We ran DFT-r2SCAN on orthorhombic GeMnSr (Amm2) (remark: the magnetic order is undecided) and found that its largest atomic moment is 4.04 μB, its magnetisation is 0.22 T, its size of the spin polarisation at Fermi level is 2 % and its lead of parallel spins over the best other order is -148 meV per magnetic atom. Measurements on GeMnSr (P4/nmm) find an ordered moment of 3.29 μB (powder, for Mn, neutron diffraction).
When tetragonal O7Re2Sr3 (I4/mmm) is calculated with r2SCAN+rVV10, the largest atomic moment is 1.13 μB, the magnetisation is 0.00 T and the lead of parallel spins over the best other order is -420 meV per magnetic atom.
When orthorhombic Co3S4Tl2 (Ibam) is calculated with r2SCAN+rVV10, the largest atomic moment is 2.07 μB, the magnetisation is 0.00 T and the lead of parallel spins over the best other order is -132 meV per magnetic atom.
We ran r2SCAN+U on rhombohedral CoFe2O6Ru (R3) (remark: the magnetic order is undecided) and found that its largest atomic moment is 3.87 μB and its magnetisation is 0.11 T.
When Mn3NiC (P-4m2) is calculated with DFT-PBE, the largest atomic moment is 2.16 μB, the magnetisation is 0.00 T, the size of the spin polarisation at Fermi level is 0.0 % and the lead of parallel spins over the best other order is -65 meV per magnetic atom.
We ran r2SCAN+U on Mn3Ti3O8 (C2/m) (remark: the magnetic order is undecided) and found that its largest atomic moment is 4.19 μB, its magnetisation is 0.21 T and its lead of parallel spins over the best other order is -33 meV per magnetic atom.
We ran DFT-r2SCAN on tetragonal CsFe2P2 (I4/mmm) and found that its largest atomic moment is 2.50 μB, its magnetisation is 0.00 T and its size of the spin polarisation at Fermi level is 0.0 %.
We ran DFT-r2SCAN on CuMg2Mn3O8 (C2/m) and found that its largest atomic moment is 3.23 μB, its magnetisation is 0.00 T and its lead of parallel spins over the best other order is -1 meV per magnetic atom.
When cubic Cr4F12K3 (Im-3m) is calculated with DFT-r2SCAN, the largest atomic moment is 3.07 μB, the magnetisation is 0.65 T, the size of the spin polarisation at Fermi level is 100 % and the lead of parallel spins over the best other order is 19 meV per magnetic atom.
We ran DFT-PBE on tetragonal GaSc4Te2 (I4/mcm) and found that its largest atomic moment is 0.34 μB, its magnetisation is 0.16 T, its size of the spin polarisation at Fermi level is 18 % and its lead of parallel spins over the best other order is 2.1 meV per magnetic atom.
When monoclinic Co2H12Mg3Mn2 (Pm) is calculated with DFT-r2SCAN (remark: the magnetic order is undecided), the largest atomic moment is 2.64 μB, the magnetisation is 0.71 T, the size of the spin polarisation at Fermi level is 4 % and the lead of parallel spins over the best other order is 4 meV per magnetic atom.
When GdZnGa (P-6m2) is calculated with DFT-PBE, the largest atomic moment is 7.10 μB, the magnetisation is 1.38 T, the size of the spin polarisation at Fermi level is 9 % and the lead of parallel spins over the best other order is 21 meV per magnetic atom.
We ran r2SCAN+rVV10 on monoclinic MnSe (manganese selenide) (Cm) and found that its largest atomic moment is 4.25 μB, its magnetisation is 0.00 T and its lead of parallel spins over the best other order is -155.5 meV per magnetic atom.
We ran DFT-r2SCAN on cubic CoH2 (cobalt dihydride) (Fm-3m) and found that its largest atomic moment is 1.32 μB, its magnetisation is 0.00 T, its size of the spin polarisation at Fermi level is 0.0 % and its lead of parallel spins over the best other order is -73 meV per magnetic atom.
When triclinic ClFeI5Th (P1) is calculated with r2SCAN+U (remark: the magnetic order is undecided), the largest atomic moment is 3.61 μB, the magnetisation is 0.13 T and the lead of parallel spins over the best other order is 0.0 meV per magnetic atom.
When triclinic LiVO(PO4) (lithium vanadyl phosphate) (P1) is calculated with r2SCAN+U+rVV10 (remark: the magnetic order is undecided), the largest atomic moment is 0.74 μB, the magnetisation is 0.00 T and the lead of parallel spins over the best other order is 0.0 meV per magnetic atom.